crystal  space group  system  measured  theory  remark  result
VWSi₄  #12  -  -  MACE-MPA-0 (machine-learned potential)  -  bulk modulus 239 GPa
hcp Mg  -  (0001) facet, 12.8 Å thick  Mg (P63/mmc): mean surface energy 0.79 J/m²  EAM (force field)  -  surface energy 0.36 J/m2
Ga₂AlB₂P₅  #8  -  -  HSE06@PBE  -  theoretical widest gap near the Fermi level 1.498 eV; theoretical gap between filled and empty levels 1.498 eV
ordered Sb₂Se₀.₅Te₂.₅  #2  neutral antimony monovacancy (next to 1 Se and 5 Te), 30-site supercell  -  PBE+D3(BJ)  -  theoretical gap between filled and empty levels 0.000 eV
MnFePdNi  #99  (110) facet, 5.7 Å thick  -  r2SCAN  -  work function 4.45 eV
GaTe  -  sheet  -  PBEsol  -  electron affinity 3.82 eV
YSc₂N₃  #164  (101̄0) facet, 11.3 Å thick  -  PET-MAD-S 1.6 (machine-learned potential)  -  surface energy 3.10 J/m2
KScO₂  #166  hafnium replacing scandium, with 14.3% hafnium  -  PBE  -  theoretical widest gap near the Fermi level 3.735 eV; theoretical gap between filled and empty levels 0.000 eV
WSiC₂  #160  (112̄0) facet, 9.3 Å thick  -  PBE+rVV10L  doubtful: it includes the strain energy of another functional's geometry  surface energy 2.25 J/m2
Cu2Al3  P-3m1  (0001) surface, 20.0 Å film  -  SevenNet-l3i5 (machine-learned potential)  -  surface energy 1.23 J/m2
WAl₁₂  #204  -  -  AM05  -  density of states within about 0.4 eV of the Fermi level 0.332 states/eV per atom
TaNb₃C₃  #160  molybdenum replacing niobium (site 2 of 3), +1.5% biaxial strain in the (0001) plane (indexed on the ordered cell), 1 in 12  -  r²SCAN+SOC  -  density of states within about 0.4 eV of the Fermi level 0.338 states/eV per atom
ordered Ge₀.₅SiSn₀.₅C  #119  (100) facet, 6.9 Å thick  -  r2SCAN  -  work function 4.57 eV
ordered ZnSn₀.₅Si₀.₂₅Ge₀.₂₅O₃  #146  -  -  MACE-MPA-0+D3(BJ) (machine-learned potential)  doubtful: the cell and its end members may not have kept one structure  energy of mixing from Zn2SnGeO6 and Zn2SnSiO6 in the R3 structure 2.639 meV/atom
BaPd₂SbBi  #25  -  -  SevenNet-0 (machine-learned potential)  -  volume 26.2 Å³/atom
Sc₃SbAs₂Se₃Te₆  -  sheet  -  PBE  -  energy of formation -0.70 eV/atom
hcp Co  -  -  saturation moment per atom 1.7 μB (bulk)  r2SCAN  -  net moment 1.76 μB/atom
ordered Ge₀.₂₅Si₀.₇₅O₂  #65  neutral silicon monovacancy (site 2 of 2), 24-atom supercell, elemental reference states  -  r2SCAN  doubtful  defect formation energy 15.09 eV
zinc-blende GaAs  F-43m  -  band gap 1.42 eV (zincblende, 300 K, spectroscopic ellipsometry)  HSE06  -  theoretical band gap 1.00 eV
Al₃As₂Sb  #44  -  -  PBEsol  -  lowest optical phonon at the zone centre (negative if imaginary) 71.34 cm⁻¹
rock-salt YSb  #225  (001) facet, 18.3 Å thick  -  PBE  -  work function 4.17 eV
InBeN  #64  -  -  PBEsol  -  volume 13.2 Å³/atom
ordered ZnS₀.₅Te₀.₅  #156  (112̄0) facet, 8.1 Å thick  -  PBE  -  ionization energy 5.45 eV
Hf₂ZrCN₂  #156  neutral antisite hafnium on the zirconium sublattice, 24-atom supercell, elemental reference states  -  r2SCAN  -  defect formation energy 0.02 eV